Simulation summary

NbMo (space group Cmmm) by LAK => V/N 17.5 Å3/atom
C49 ZrSi2 by PET-OMat-S (machine-learned potential) => V/N 16.8 Å3/atom; vs experimental value: volume 16.79 Å³/atom (diffraction)